First-principles data

Experimentally, Gd (P63/mmc) has a volume of 33.05 Å³/atom (106 K, diffraction). hcp Gd (space group P63/mmc) was studied in PBEsol, where its average volume per atom equals 31 Å³ per atom.